Formula, Symmetry, experiment, Theory, ΔEf [eV/atom]
hexagonal HfMn2, P63/mmc, "formation enthalpy -60.9 kJ/mol (powder, high-temperature direct synthesis calorimetry)", MACE-MPA-0 (machine-learned potential), -0.31